Relaxed structures from a DFT study of interstitial Pd in CaF2 (Fm-3m)

They can include metastable forms and reference structures, such as a clean host or a free molecule. Learned potentials proposed many of the starting structures, and made any amorphous part.

A periodic cell (Ca20F40Pd, charge +2, atomic moments summing to 2 μB), relaxed in r2SCAN with forces of up to 0.21 eV/Å left:
61
Lattice="-2.7192 5.4383 8.1575 8.1575 5.4383 2.7192 -8.1575 5.4383 -2.7192" pbc="T T T"
F -6.762 6.783 -1.357
F -4.051 4.113 -1.301
F -4.051 6.812 -1.343
Ca -2.703 2.721 -0.004
Ca -0.002 5.431 0.011
Ca -5.413 5.459 0.007
Ca -2.703 8.161 -0.004
F 1.374 6.792 1.309
F -4.084 9.532 1.334
F -1.354 9.508 1.336
F -4.06 4.099 1.357
F -1.357 4.086 1.364
F 1.378 4.09 1.405
F -4.091 6.81 1.374
F -1.368 6.784 1.353
F -6.922 6.855 1.425
F 1.357 9.538 1.351
Ca -0.019 2.671 2.512
Ca -2.715 5.44 2.704
Ca 2.754 5.45 2.703
Ca -0.011 8.134 2.672
Pd -8.141 8.161 2.717
Ca -2.717 10.857 2.673
Ca -5.212 8.211 2.774
F 1.392 6.805 4.035
F 6.803 6.769 4.013
F -9.36 9.463 4.008
F 1.378 9.511 4.028
F -1.397 12.148 4.009
F -4.119 12.216 4.033
F -1.289 3.908 4.127
F -1.353 6.733 4.082
F -4.062 6.787 4.098
F 4.094 6.808 4.054
F -1.364 9.409 4.052
F -4.004 9.543 4.12
F -6.726 9.611 4.144
F 1.314 4.027 4.231
Ca 2.749 8.186 5.396
Ca -0.039 10.649 5.381
Ca -2.911 13.548 5.379
Ca 0.069 5.668 5.491
Ca -2.715 8.134 5.477
Ca -5.405 10.9 5.479
F -1.28 12.291 6.639
F 1.322 12.412 6.744
F -4.065 6.783 6.795
F -1.344 6.809 6.844
F 1.397 6.908 6.818
F -4.061 9.512 6.817
F -1.36 9.514 6.837
F 4.095 9.533 6.773
F 1.386 9.589 6.789
F -4.04 12.227 6.819
Ca -2.712 16.3 8.143
Ca 0.045 8.187 8.197
Ca 2.75 10.879 8.167
Ca 0.051 13.65 8.358
F 1.4 9.537 9.516
F 4.124 9.51 9.497
F 1.389 12.233 9.505

A periodic cell (Ca20F40Pd, charge +4), relaxed in r2SCAN with forces of up to 0.13 eV/Å left:
61
Lattice="-2.7192 5.4383 8.1575 8.1575 5.4383 2.7192 -8.1575 5.4383 -2.7192" pbc="T T T"
F -6.656 6.742 -1.495
Ca -5.341 5.414 -0.059
Ca -2.704 2.723 -0.004
Ca -2.704 8.163 -0.004
Ca -0.043 5.363 0.111
F -6.749 6.597 1.242
F -4.047 4.062 1.313
F -4.006 6.753 1.3
F 1.321 6.797 1.288
F -4.186 9.521 1.285
F 1.429 4.084 1.425
F -1.379 6.748 1.366
F -1.417 9.477 1.367
F -1.327 4.008 1.514
F -6.936 9.078 1.489
F 1.25 9.583 1.489
Ca 0.152 2.555 2.392
Ca 2.795 5.519 2.601
Ca -5.127 8.057 2.631
Ca -2.811 10.794 2.625
Ca -2.746 5.439 2.657
Ca -0.076 8.085 2.696
Pd -8.139 8.155 2.713
Ca 8.093 5.472 2.772
F -7.109 9.341 3.873
F 1.334 6.559 4.044
F 4.094 6.78 4.002
F 1.416 9.235 4.035
F -1.447 9.538 4.041
F -4.132 6.775 4.107
F -1.467 6.771 4.09
F -4.223 9.531 4.074
F -3.898 12.233 4.082
F 6.759 6.742 4.176
F -9.541 9.714 4.187
F -1.018 12.411 4.278
F -1.149 3.941 4.455
Ca 0.144 10.496 5.282
Ca 2.829 8.095 5.395
Ca -2.794 8.225 5.479
Ca -5.309 10.97 5.529
Ca -2.995 13.708 5.527
Ca -0.11 5.82 5.585
F 1.186 12.373 6.415
F -6.728 9.581 6.691
F -1.183 12.673 6.662
F -4.079 6.823 6.838
F 1.48 6.778 6.827
F -1.383 7.076 6.838
F 1.5 9.548 6.78
F 4.166 9.546 6.766
F -1.301 9.752 6.824
F -6.706 12.282 6.784
F -4.061 9.541 6.87
F -3.935 12.242 6.872
Ca 0.11 8.236 8.174
Ca 2.777 10.88 8.213
Ca -0.125 13.766 8.48
F 1.358 12.315 9.356
F 1.408 9.574 9.504
F 4.036 9.573 9.573

A periodic cell (Ca20F40Pd), relaxed in r2SCAN:
61
Lattice="-2.7192 5.4383 8.1575 8.1575 5.4383 2.7192 -8.1575 5.4383 -2.7192" pbc="T T T"
F -6.798 6.796 -1.388
F -4.082 6.797 -1.361
F -4.071 4.075 -1.342
Ca -2.72 2.718 -0.005
Ca -5.422 5.425 -0.013
Ca -0.016 5.423 0.008
Ca -2.719 8.156 -0.003
F -1.368 4.073 1.334
F 1.359 4.08 1.331
F -6.732 6.732 1.291
F -4.056 6.801 1.349
F -4.056 9.513 1.348
F -4.077 4.078 1.36
F 4.075 4.077 1.359
F -1.357 6.796 1.355
F 1.359 6.796 1.383
F 4.086 6.8 1.378
F -1.356 9.516 1.355
F 1.361 9.518 1.384
Ca 0.002 2.718 2.641
Ca -2.73 5.451 2.701
Ca 2.735 5.451 2.704
Ca 8.142 5.452 2.728
Pd -8.164 8.157 2.717
Ca -5.364 8.155 2.719
Ca -0.004 8.156 2.717
Ca -2.73 10.863 2.701
F -1.425 4.144 4.009
F 1.427 4.141 4.01
F -1.426 12.172 4.008
F -4.05 6.795 4.076
F -1.356 6.818 4.07
F 1.367 6.817 4.079
F 4.08 6.798 4.079
F 6.789 6.802 4.052
F -4.053 9.518 4.076
F -1.357 9.497 4.07
F 1.366 9.494 4.079
F -9.585 9.578 4.146
F -6.732 9.585 4.139
F -4.105 12.233 4.076
Ca 0.002 5.52 5.435
Ca -2.718 8.156 5.439
Ca 2.718 8.158 5.433
Ca 0.001 10.793 5.435
Ca -2.797 13.595 5.433
Ca -5.427 10.89 5.452
F -4.08 6.797 6.791
F -1.365 6.815 6.792
F 1.357 6.82 6.801
F -4.08 9.516 6.791
F -1.365 9.493 6.792
F 1.356 9.498 6.801
F 4.053 9.518 6.797
F -4.099 12.24 6.803
F -1.421 12.166 6.864
F 1.432 12.175 6.858
Ca 0.003 8.157 8.154
Ca 2.729 10.863 8.17
Ca -0.002 13.594 8.23
F 4.055 9.513 9.522

A periodic cell (Ca20F40Pd, charge -2), relaxed in r2SCAN with forces of up to 0.18 eV/Å left:
61
Lattice="-2.7192 5.4383 8.1575 8.1575 5.4383 2.7192 -8.1575 5.4383 -2.7192" pbc="T T T"
F -6.798 6.806 -1.404
Ca -5.39 5.374 -0.076
Ca -2.721 2.719 -0.003
Ca -2.72 8.156 -0.004
Ca -0.049 5.375 0.069
F -6.634 6.625 1.176
F -1.41 4.062 1.338
F 1.359 4.071 1.315
F -4.059 6.812 1.304
F -4.058 9.501 1.303
F -4.091 4.068 1.356
F -1.36 6.807 1.368
F 1.358 6.804 1.402
F 4.13 6.81 1.376
F -1.361 9.505 1.367
F 1.359 9.509 1.401
Ca 2.766 5.5 2.647
Ca -2.791 5.502 2.667
Pd -8.162 8.156 2.717
Ca -5.495 8.157 2.71
Ca 0.019 8.159 2.738
Ca -2.792 10.812 2.669
Ca -0.007 2.718 2.776
Ca 8.11 5.5 2.79
F 1.524 4.249 3.896
F -1.541 4.252 3.913
F -1.542 12.067 3.908
F -4.032 6.804 4.078
F -1.344 6.833 4.062
F 1.373 6.832 4.088
F 4.067 6.808 4.075
F 6.746 6.813 4.054
F -4.035 9.507 4.077
F -1.347 9.483 4.06
F 1.374 9.482 4.09
F -4.123 12.243 4.075
F -6.616 9.689 4.236
F -9.68 9.684 4.262
Ca 0.003 5.405 5.436
Ca -2.696 8.159 5.417
Ca -0.001 10.908 5.435
Ca -2.666 13.593 5.443
Ca 2.697 8.155 5.453
Ca -5.366 10.937 5.482
F -4.068 6.807 6.796
F -1.376 6.83 6.782
F 1.347 6.835 6.81
F -6.746 9.5 6.813
F -4.067 9.506 6.797
F -1.374 9.479 6.784
F 1.347 9.484 6.809
F 4.036 9.508 6.794
F -6.797 12.244 6.782
F -4.098 12.252 6.846
F -1.52 12.061 6.98
F 1.549 12.069 6.956
Ca -0.018 8.156 8.133
Ca 0.007 13.595 8.098
Ca 2.791 10.813 8.201
F 1.36 9.507 9.502
F 4.058 9.501 9.565

A periodic cell (Ca20F40Pd, charge -1, atomic moments summing to 0.8 μB), relaxed in r2SCAN:
61
Lattice="-2.7192 5.4383 8.1575 8.1575 5.4383 2.7192 -8.1575 5.4383 -2.7192" pbc="T T T"
F -6.801 6.803 -1.393
F -4.051 4.066 -1.344
Ca -2.719 2.718 -0.003
Ca -5.404 5.398 -0.044
Ca -0.034 5.398 0.038
Ca -2.719 8.157 -0.004
F -6.679 6.673 1.226
F -1.386 4.066 1.34
F 1.357 4.073 1.325
F -4.062 6.811 1.33
F -4.062 9.503 1.329
F -4.083 4.073 1.36
F -1.357 6.803 1.361
F 1.361 6.802 1.389
F 4.106 6.808 1.375
F -1.357 9.51 1.361
F 1.362 9.512 1.388
Ca -0.005 2.718 2.72
Ca -2.761 5.48 2.682
Ca 2.753 5.477 2.675
Pd -8.159 8.156 2.717
Ca -5.442 8.157 2.714
Ca 0.008 8.157 2.728
Ca -2.761 10.834 2.682
Ca 8.124 5.477 2.757
F 1.48 4.201 3.945
F -1.491 4.203 3.955
F -1.491 12.111 3.954
F -4.046 6.802 4.075
F -1.35 6.824 4.068
F 1.368 6.823 4.084
F 4.075 6.803 4.079
F 6.771 6.809 4.058
F -4.047 9.511 4.075
F -1.351 9.49 4.067
F 1.368 9.49 4.085
F -4.11 12.24 4.077
F -9.637 9.639 4.207
F -6.668 9.641 4.196
Ca 0 5.453 5.435
Ca -2.705 8.156 5.429
Ca 2.706 8.156 5.443
Ca 0 10.859 5.435
Ca -2.716 13.595 5.437
Ca -5.396 10.916 5.47
F -4.074 6.803 6.793
F -1.367 6.822 6.787
F 1.352 6.823 6.802
F -4.073 9.51 6.793
F -1.367 9.49 6.787
F 1.351 9.491 6.802
F 4.048 9.511 6.797
F -6.801 12.241 6.79
F -4.095 12.249 6.821
F -1.479 12.111 6.925
F 1.491 12.112 6.916
Ca -0.007 8.157 8.142
Ca 2.761 10.834 8.189
Ca 0.004 13.595 8.154
F 1.356 9.511 9.509
F 4.062 9.503 9.54

A periodic cell (Ca20F40Pd, charge +1, atomic moments summing to 1 μB), relaxed in r2SCAN with forces of up to 0.18 eV/Å left:
61
Lattice="-2.7192 5.4383 8.1575 8.1575 5.4383 2.7192 -8.1575 5.4383 -2.7192" pbc="T T T"
F -6.787 6.791 -1.388
Ca -2.719 2.719 -0.003
Ca -5.421 5.42 -0.02
Ca -0.024 5.43 0.002
Ca -2.719 8.156 -0.006
F -4.073 4.075 1.341
F -1.363 4.077 1.346
F 1.379 4.091 1.31
F -6.721 6.771 1.318
F -4.039 6.782 1.34
F 4.073 4.075 1.362
F -1.355 6.802 1.351
F 1.339 6.783 1.404
F 4.082 6.797 1.368
F -4.046 9.519 1.36
F -1.364 9.524 1.357
F 1.348 9.522 1.382
Ca 0.042 2.741 2.574
Ca -2.716 5.438 2.701
Ca 2.741 5.446 2.711
Ca 8.139 5.453 2.734
Ca -5.298 8.131 2.686
Pd -8.158 8.155 2.717
Ca -0.019 8.176 2.709
Ca -2.718 10.881 2.711
F 1.401 4.107 4.005
F -6.884 9.437 3.992
F -1.362 4.149 4.062
F -4.071 6.788 4.082
F 1.361 6.825 4.075
F 4.089 6.79 4.074
F 6.791 6.803 4.11
F -1.385 6.857 4.061
F -9.593 9.544 4.114
F -4.11 9.523 4.075
F 1.37 9.495 4.081
F -1.386 9.55 4.075
F -4.047 12.229 4.074
F -1.272 12.314 4.161
Ca -0.024 5.595 5.41
Ca 2.75 8.145 5.419
Ca -5.435 10.872 5.442
Ca -2.748 8.169 5.452
Ca 0.024 10.72 5.461
Ca -2.859 13.62 5.465
F -4.084 6.8 6.811
F -1.369 6.819 6.791
F 1.387 6.762 6.796
F -6.792 9.51 6.76
F -4.088 9.522 6.797
F -1.36 9.49 6.797
F 1.385 9.457 6.809
F 4.07 9.527 6.789
F -6.796 12.224 6.794
F -4.112 12.233 6.792
F 1.362 12.162 6.809
F -1.403 12.207 6.867
Ca 0.02 8.139 8.163
Ca 2.717 10.875 8.17
Ca -0.044 13.571 8.298
F 4.04 9.531 9.529

A periodic cell (Ca20F40Pd, charge +3, atomic moments summing to 1 μB), relaxed in r2SCAN:
61
Lattice="-2.7192 5.4383 8.1575 8.1575 5.4383 2.7192 -8.1575 5.4383 -2.7192" pbc="T T T"
F -6.707 6.757 -1.433
Ca -2.703 2.723 -0.004
Ca -5.352 5.408 -0.032
Ca -2.703 8.16 -0.005
Ca -0.026 5.403 0.065
F -4.042 4.049 1.331
F -6.704 6.66 1.309
F -3.987 6.74 1.326
F 1.339 6.79 1.312
F -4.171 9.491 1.318
F -1.328 4.036 1.411
F 1.413 4.091 1.403
F -1.351 6.765 1.363
F -1.399 9.494 1.359
F 1.303 9.562 1.429
F -6.958 9.182 1.488
Ca 0.093 2.627 2.437
Ca 2.777 5.477 2.649
Ca -2.792 10.803 2.646
Ca -2.697 5.42 2.698
Ca 8.106 5.474 2.746
Ca -5.176 8.018 2.673
Ca -0.046 8.133 2.694
Pd -8.14 8.16 2.716
F -7.071 9.329 3.92
F 1.347 6.637 4.047
F 4.09 6.766 4.031
F 1.417 9.337 4.038
F -4.049 6.771 4.117
F -1.417 6.861 4.077
F -4.195 9.521 4.074
F -1.407 9.593 4.06
F -9.577 9.66 4.124
F -3.928 12.236 4.077
F -1.293 4.069 4.233
F 6.763 6.754 4.155
F -1.053 12.431 4.234
Ca 2.791 8.095 5.399
Ca 0.149 10.583 5.363
Ca -0.116 5.736 5.509
Ca -2.759 8.224 5.473
Ca -5.329 10.955 5.506
Ca -2.95 13.741 5.477
F 1.326 12.253 6.637
F -6.73 9.565 6.716
F -1.166 12.578 6.664
F 1.441 6.725 6.811
F -4.084 6.833 6.819
F -1.384 6.982 6.834
F 1.448 9.458 6.794
F -4.057 9.553 6.837
F 4.08 9.55 6.753
F -1.314 9.682 6.825
F -6.723 12.263 6.791
F -3.952 12.268 6.834
Ca 0.079 8.186 8.18
Ca 2.727 10.9 8.171
Ca -0.061 13.693 8.433
F 1.383 9.555 9.507
F 4.02 9.582 9.545
F 1.359 12.284 9.459

A periodic cell (Ca20F40Pd, charge +3, atomic moments summing to 3 μB), relaxed in r2SCAN:
61
Lattice="-2.7192 5.4383 8.1575 8.1575 5.4383 2.7192 -8.1575 5.4383 -2.7192" pbc="T T T"
F -6.747 6.78 -1.342
Ca -2.704 2.722 -0.005
Ca -5.386 5.426 -0.028
Ca -0.021 5.425 0.023
Ca -2.703 8.16 -0.004
F -4.057 4.086 1.329
F -4.09 6.788 1.343
F 1.343 6.78 1.337
F -4.091 9.532 1.342
F 1.341 9.541 1.337
F -1.358 4.094 1.384
F 1.41 4.102 1.377
F -1.37 6.796 1.351
F -1.37 9.524 1.351
F -6.884 6.9 1.466
Ca 0.031 2.721 2.46
Ca -2.728 5.458 2.678
Ca 2.772 5.457 2.691
Ca 8.137 5.456 2.742
Pd -8.142 8.16 2.717
Ca -5.166 8.161 2.732
Ca -0.034 8.159 2.678
Ca -2.728 10.863 2.678
F 1.384 6.801 4.029
F 4.101 6.796 4.048
F -9.399 9.42 3.968
F -6.889 9.419 3.975
F 1.384 9.517 4.029
F -4.042 12.217 4.042
F -4.083 6.779 4.109
F -1.391 6.801 4.069
F 6.799 6.787 4.102
F -4.081 9.541 4.11
F -1.391 9.518 4.067
F -1.235 3.981 4.176
F 1.275 3.981 4.183
F -1.237 12.338 4.177
Ca 0.017 5.722 5.436
Ca 2.776 8.159 5.385
Ca 0.016 10.598 5.435
Ca -2.957 13.597 5.421
Ca -2.741 8.16 5.486
Ca -5.395 10.895 5.472
F -1.243 12.339 6.689
F 1.267 12.339 6.695
F -4.067 6.795 6.822
F -1.351 6.803 6.843
F 1.424 6.803 6.803
F -6.767 9.534 6.767
F -4.067 9.524 6.822
F -1.351 9.519 6.843
F 1.424 9.518 6.801
F 4.117 9.539 6.762
F -6.754 12.234 6.8
F -4.034 12.226 6.81
Ca 0.068 8.161 8.193
Ca 2.763 10.862 8.191
Ca 0.002 13.599 8.412
F 1.404 9.525 9.519
F 4.123 9.532 9.529
F 1.391 12.224 9.485

A periodic cell (Ca20F40Pd, charge +4), relaxed in r2SCAN with forces of up to 0.13 eV/Å left:
61
Lattice="-2.7192 5.4383 8.1575 8.1575 5.4383 2.7192 -8.1575 5.4383 -2.7192" pbc="T T T"
F -6.781 6.63 -1.26
F -4.008 6.746 -1.314
Ca -5.323 5.268 -0.175
Ca -2.728 2.577 0.011
Ca -2.73 8.102 0.015
Ca -0.129 5.268 0.2
F 1.381 9.382 1.092
F -4.071 3.997 1.261
F 1.327 6.635 1.286
F -4.243 6.66 1.341
F -1.446 6.747 1.339
F -1.423 9.485 1.321
F 4.128 4.048 1.427
F -4.233 9.379 1.411
F -1.453 3.941 1.476
F 4.142 6.613 1.457
F 1.32 3.945 1.65
F -7.141 7.648 1.724
Ca -0.155 2.437 2.458
Ca -0.046 8.204 2.535
Ca -2.796 5.405 2.641
Pd -8.175 8.959 2.72
Ca -2.778 10.736 2.714
Ca 2.743 5.403 2.777
Ca -5.158 7.949 2.881
F -1.464 6.749 3.918
F 1.459 7.146 3.899
F 1.326 9.809 3.934
F 6.714 6.61 4.002
F -4.162 12.096 4.006
F -1.356 3.703 4.082
F 4.075 6.696 4.117
F -6.834 9.156 4.078
F -1.386 12.039 4.069
F -4.011 6.655 4.175
F -1.331 9.316 4.185
F -4.14 9.461 4.16
F 0.999 4.78 4.463
Ca -3.02 13.388 5.304
Ca 2.842 8.184 5.379
Ca -0.01 6.612 5.452
Ca -2.859 8.181 5.52
Ca -0.009 10.745 5.451
Ca -5.375 10.842 5.541
F -1.049 4.773 6.411
F -1.031 13.08 6.449
F 1.319 9.319 6.72
F -6.722 9.378 6.699
F 4.12 9.464 6.742
F -4.094 6.695 6.783
F 1.375 12.047 6.826
F -3.93 12.099 6.845
F -4.101 9.435 6.92
F 1.449 6.751 6.983
F -1.477 7.147 7.006
F -1.335 9.812 6.975
Ca 2.758 10.736 8.188
Ca 0.03 8.207 8.372
Ca 0.138 13.314 8.433
F 4.21 9.378 9.493
Ca 5.396 10.842 10.842

A periodic cell (Ca20F40Pd, charge -1, atomic moments summing to 0.7 μB), relaxed in r2SCAN with forces of up to 0.18 eV/Å left:
61
Lattice="-2.7192 5.4383 8.1575 8.1575 5.4383 2.7192 -8.1575 5.4383 -2.7192" pbc="T T T"
F -6.788 6.863 -1.371
F -4.113 6.761 -1.347
Ca -2.701 8.253 -0.227
Ca -2.702 2.764 -0.029
Ca -5.44 5.483 -0.027
F -3.9 4.333 1.121
F -4.071 7.02 1.228
F -1.209 7.025 1.185
F -6.789 6.818 1.338
F -4.03 9.625 1.328
F 1.405 9.565 1.346
F 1.402 4.095 1.359
F -1.269 4.209 1.383
F 4.004 4.2 1.388
F 1.419 6.838 1.359
F -1.306 9.62 1.371
Ca -2.599 5.845 2.437
Ca 0.011 2.758 2.72
Ca 2.739 5.513 2.73
Ca -5.413 8.21 2.695
Ca 0.06 8.242 2.679
Ca -2.692 10.907 2.678
F 1.416 4.104 4.049
F -4.037 6.871 4
F -1.311 6.856 4.009
F -6.771 9.509 4.029
F -4.081 12.057 3.991
F 1.294 6.777 4.062
F 4.029 6.936 4.057
F 6.804 6.891 4.065
F -9.477 9.495 4.131
F -4.047 9.497 4.066
F -1.321 9.533 4.06
F 1.43 9.508 4.056
F -1.361 12.231 4.089
F -1.226 3.992 4.16
Ca -0.051 5.398 5.421
Ca -2.72 8.167 5.419
Ca -5.427 10.924 5.431
Ca 0.017 10.904 5.387
Ca 2.513 8.017 5.554
Ca -2.725 13.496 5.609
Pd 4.574 9.329 6.296
F -6.782 9.528 6.716
F 1.198 9.565 6.715
F 1.215 6.669 6.799
F -4.073 6.813 6.758
F -1.37 6.815 6.759
F -4.061 9.509 6.795
F -1.376 9.504 6.781
F -1.27 12.199 6.83
F 1.416 12.239 6.766
F -4.005 12.103 6.854
F 2.837 8.291 8.087
Ca 2.767 10.765 8.089
Ca 0.082 13.596 8.144
Ca -2.67 5.526 8.17
Ca 0.079 8.178 8.16
Ca -2.628 10.85 8.156
F 1.416 12.255 9.491
F 4.221 9.624 9.628

A periodic cell (Ca20F40Pd, charge -1, atomic moments summing to 0.6 μB), relaxed in r2SCAN with forces of up to 0.28 eV/Å left:
61
Lattice="-2.7192 5.4383 8.1575 8.1575 5.4383 2.7192 -8.1575 5.4383 -2.7192" pbc="T T T"
F -4.223 3.975 -1.368
F -6.842 6.767 -1.369
Ca -2.546 8.048 -0.07
Ca -2.765 2.645 -0.027
Ca -5.459 5.421 0
Ca -0.058 10.809 0.023
Ca 0.086 5.47 0.247
F -4.116 4.024 1.336
F -1.375 4.01 1.337
F -6.863 6.743 1.318
F -4.1 6.732 1.33
F -4.066 9.413 1.337
F 1.386 4.001 1.424
F -1.457 9.544 1.423
F 1.334 9.565 1.431
F -1.45 6.674 1.507
F 1.458 6.716 1.531
Ca -0.052 8.145 2.639
Ca -0.043 2.66 2.702
Ca -2.789 5.366 2.717
Ca -5.463 8.056 2.663
Ca -2.799 10.835 2.744
Ca 2.784 5.329 2.75
F -4.338 12.056 3.855
F -1.337 4.107 4.025
F 4.062 6.746 4.011
F -6.953 9.327 3.954
F -4.187 9.398 4.027
F -1.455 12.259 4.048
F 1.351 4.034 4.061
F -4.083 6.714 4.067
F -1.394 6.806 4.089
F 1.349 6.765 4.072
F 6.755 6.759 4.075
F -1.417 9.49 4.093
F 1.319 9.471 4.055
F -9.453 9.696 4.08
Ca -5.778 10.674 5.294
Ca -0.032 5.468 5.35
Ca -2.783 8.128 5.447
Ca 2.663 8.123 5.4
Ca -0.027 10.803 5.405
Ca -2.595 13.801 5.533
Pd -3.635 11.569 6.149
F -4.25 9.308 6.723
F 1.41 12.127 6.728
F -1.149 12.225 6.684
F -4.124 6.72 6.796
F 1.207 6.747 6.762
F -1.439 6.83 6.801
F 1.313 9.435 6.774
F 4.067 9.421 6.774
F -6.858 12.161 6.767
F -1.425 9.525 6.863
Ca 2.66 10.837 8.117
F -2.788 13.428 8.086
Ca -0.044 8.121 8.164
Ca -0.183 13.554 8.186
F 4.009 9.6 9.443
F 1.37 9.433 9.506
F 1.325 12.171 9.458

A periodic cell (Ca20F40Pd, charge -2), relaxed in r2SCAN with forces of up to 0.11 eV/Å left:
61
Lattice="-2.7192 5.4383 8.1575 8.1575 5.4383 2.7192 -8.1575 5.4383 -2.7192" pbc="T T T"
F -6.726 6.806 -1.357
F -3.948 4.192 -1.275
F -4.034 6.862 -1.32
Ca -5.504 5.395 0.036
Ca 0.015 5.468 0.021
Ca -2.634 8.114 0.028
Ca 0.04 10.854 0.029
Ca -2.812 2.768 0.131
F 1.451 9.505 1.146
F -4.041 9.42 1.151
F -1.486 4.22 1.325
F 1.471 6.724 1.302
F 1.374 4.044 1.423
F -3.902 6.754 1.364
F 4.197 6.844 1.398
F -6.675 6.922 1.423
F -1.176 6.9 1.405
F -1.318 9.515 1.44
Ca 2.806 5.384 2.637
Ca 0.11 2.678 2.744
Ca -5.374 8.203 2.698
Ca 0.297 8.199 2.719
Ca -2.566 10.911 2.794
Ca -2.473 5.707 2.94
F 2.678 8.538 3.21
F 0.508 10.284 3.354
F -4.321 9.89 3.738
F -1.175 4.09 3.945
F 1.298 6.501 3.98
F 1.44 4.058 4.114
F 4.212 6.598 4.09
F 6.857 6.871 4.15
F -1.143 7.082 4.141
F -9.434 9.422 4.09
F -6.799 9.383 4.13
F -1.309 12.372 4.131
F -4.055 7.311 4.234
F -3.994 12.358 4.172
F -1.76 9.714 4.447
F -2.808 5.386 5.275
Ca 2.635 7.654 5.359
Ca -0.038 10.877 5.437
Ca -2.696 13.799 5.387
Ca -0.042 5.364 5.479
Ca -5.337 10.853 5.484
Ca -2.542 8.078 5.68
Pd 3.235 10.122 5.682
F 0.655 8.718 5.82
F -4.008 9.516 6.777
F -4.036 12.246 6.827
F -1.372 12.257 6.792
F 1.392 6.541 6.901
F -1.243 6.729 6.942
F 1.361 12.079 6.885
F -1.33 9.56 7.044
F -4.03 6.929 7.069
Ca 0.101 8.121 8.099
Ca 0.079 13.537 8.178
Ca 3.014 11.09 8.256
F 1.41 9.624 9.203
F 4.049 9.491 9.645

A periodic cell (Ca20F40Pd, charge -2), relaxed in r2SCAN with forces of up to 0.32 eV/Å left:
61
Lattice="-2.7192 5.4383 8.1575 8.1575 5.4383 2.7192 -8.1575 5.4383 -2.7192" pbc="T T T"
F -4.195 3.96 -1.322
F -4.129 6.71 -1.316
F -6.812 6.782 -1.32
Ca -2.556 8.104 -0.105
Ca -2.719 2.693 0.012
Ca -5.444 5.397 0.07
Ca -0.055 10.852 0.08
F -6.808 6.755 1.338
F -4.032 9.375 1.292
F -4.103 4.029 1.394
F 4.074 4.036 1.372
F -1.369 4.054 1.38
F 1.339 4.079 1.375
F -4.084 6.727 1.372
F -1.463 6.678 1.42
F 4.041 6.741 1.351
F 1.405 6.689 1.482
F -1.464 9.578 1.452
F 1.343 9.561 1.473
Ca -0.07 8.139 2.632
Ca -0.025 2.696 2.691
Ca -2.75 5.375 2.736
Ca -5.436 8.103 2.676
Ca 2.761 5.39 2.842
Ca -2.904 10.802 2.821
F -5.318 11.052 2.953
F 1.343 4.001 4.013
F 1.308 6.861 4.018
F -6.997 9.215 3.982
F -1.32 12.257 4.013
F -1.279 4.145 4.083
F -4.047 6.657 4.1
F -1.366 6.79 4.111
F 4.161 6.835 4.05
F 6.789 6.794 4.079
F -4.129 9.214 4.128
F -1.385 9.478 4.091
F 1.358 9.46 4.12
F -9.369 9.789 4.194
Ca -5.848 10.638 5.259
Ca 0.112 5.475 5.373
Ca -0.004 10.819 5.399
Ca 2.707 7.993 5.535
Ca -2.742 8.141 5.502
Pd -3.664 11.748 5.563
Ca -2.509 13.91 5.638
F 1.448 12.113 6.741
F -1.105 12.221 6.744
F -4.142 6.793 6.804
F 1.358 9.443 6.81
F 4.125 9.419 6.793
F -1.359 9.538 6.836
F 1.106 6.829 6.882
F -1.47 6.864 6.868
F -4.133 9.422 6.887
F -2.808 13.465 8.036
Ca 2.672 10.85 8.13
Ca -2.687 10.979 8.149
Ca -0.06 8.18 8.228
Ca -0.167 13.528 8.247
F 4.034 9.693 9.48

A periodic cell (Ca20F40Pd, charge -1, atomic moments summing to 0.6 μB), relaxed in r2SCAN with forces of up to 0.15 eV/Å left:
61
Lattice="-2.7192 5.4383 8.1575 8.1575 5.4383 2.7192 -8.1575 5.4383 -2.7192" pbc="T T T"
Ca -8.136 5.451 -2.671
F -6.811 6.835 -1.322
F -4.094 6.82 -1.329
Ca -5.47 5.491 0.004
Ca -2.693 2.763 0.082
Ca -2.663 8.139 0.065
F -4.135 4.159 1.19
F -1.287 4.113 1.33
F 1.326 4.078 1.409
F -6.79 6.795 1.385
F -4.049 6.779 1.396
F -1.34 6.766 1.402
F 1.346 6.812 1.366
F -1.315 9.496 1.426
F 1.355 9.532 1.436
F 3.992 6.946 1.453
F -4.029 9.475 1.459
F 4.134 4.082 1.617
Ca -2.696 5.321 2.724
Ca 2.712 5.395 2.714
Ca -5.395 8.159 2.72
Ca -0.057 2.736 2.779
Ca 0.009 8.143 2.77
Ca -2.669 10.846 2.758
F 4.181 6.639 3.969
F -4.142 11.925 4.045
F 1.412 4.066 4.105
F -4.056 6.636 4.118
F -1.351 6.788 4.096
F 1.392 6.758 4.053
F 6.841 6.787 4.112
F -4.062 9.374 4.131
F -9.497 9.544 4.119
F -1.333 9.486 4.12
F -6.775 9.584 4.079
F -1.292 12.162 4.136
F -1.204 4.172 4.204
F 1.371 9.478 4.226
Ca 2.943 8.021 5.217
Ca -2.735 8.096 5.442
Ca -2.664 13.586 5.357
Ca 0.042 5.483 5.496
Ca -5.459 10.856 5.478
Ca 0.008 10.88 5.519
F 5.161 8.478 5.76
F -1.367 6.792 6.839
F 1.307 6.856 6.789
F -1.523 9.445 6.753
F -4.131 9.515 6.813
F -6.834 9.558 6.773
F -4.053 12.226 6.814
F -1.365 12.272 6.804
F 1.4 12.449 6.783
F -4.085 6.85 6.88
F 0.603 10.27 7.564
Pd 2.831 8.654 7.697
Ca -2.684 10.879 8.142
Ca -0.045 8.22 8.212
Ca -0.025 13.64 8.163
Ca 2.579 11.124 8.305
F 4.163 9.56 9.649
